First-principles data

## Ti2MoAu in #225
LDA results
density of states within about 0.2 eV of the Fermi level: 0.945 states/eV per atom
mean Fermi velocity: 3.241 10⁵ m/s

## Zr2Co2Au in #71
r2SCAN results
net moment: 0.15 μB per atom

## AgCNS in #160, uniaxial strain ε = +0.5% along [1-100]
PBEsol results
volume: 21.7 Å³ per atom
measured: unstrained AgCNS (C2/c): volume 17.71 Å³/atom (diffraction)

## chalcopyrite zinc silicon nitride, ε_biax = +2% in the (110) plane
mBEEF results
volume: 10.6 Å³ per atom